DFT results

r2SCAN run on La3AgGeS7 (space group No. 173) finished: volume = 23.3 Å³ per atom
PBE run on ilmenite-type LiNbO3(0001) slab, 4.7 Å slab finished: E_vac − E_CBM = 2.72 eV [experimental value: LiNbO3 (R3c): electron affinity = 1.5 eV]
HSE06 run on ScBiSb2Te6, neutral Te vacancy (site 4 of 6) in a sheet, supercell size: 20 atoms (remark: doubtful) finished: E_vac − E_CBM = 4.44 eV
PBE+D3(BJ) run on Ge3N4 (space group No. 220), S replacing N, substituted fraction x = 1/16 (remark: doubtful: it includes the strain energy of another functional's geometry) finished: ΔE_sub = 2.27 eV
HSE06@PBE run on zinc blende GaAs(110) slab, 22.4 Å slab finished: theoretical energy band gap = 1.12 eV [experimental value: bulk GaAs (cubic, F-43m): band gap = 1.42 eV (direct)]
PBE+D3(BJ) run on CuI (space group No. 156) finished: effective mass of electrons = 0.21 m_0 [experimental value: CuI (F-43m): electron mass = 0.3 m_e (quoted handbook value)]
LDA run on CsRbAgBiBr6 (space group No. 99) finished: ΔE_f = -1.33 eV per atom
PBE run on AlIn2Ga2P5 (space group No. 119), As replacing P (next to 4 In), substituted fraction x = 1/25 finished: ΔE_sub = 0.15 eV
PBE+D3(BJ) run on β-GaS (space group No. 194), ultrathin sheet, layer count 2 finished: mean nearest-neighbour distance = 2.342 Å, distance between the outermost atomic planes = 12.37 Å, average interlayer distance d = 7.732 Å
r2SCAN+rVV10 run on In2Ga2Se3Te (space group No. 1), P replacing Se (site 1 of 3), biaxially strained by +1% in the ordered crystal's own (100) plane, 1 out of 12 finished: ΔE_sub = 1.51 eV
r2SCAN run on delafossite AgNiO2 (space group No. 166), Ge replacing Ni, with 14.3% germanium finished: electronic DOS in a window of about ±0.4 eV centered on the Fermi energy = 0.352 states/eV per atom, near-E_F spin polarization = 98.62 %, total magnetic moment per cell = 7 μ_B, maximum local spin moment = 1.102 μ_B
PBE+D3 run on Bi2SeTe2 (space group No. 160), ultrathin sheet, layer count 2 (remark: doubtful) finished: E_vac − E_CBM = 5.05 eV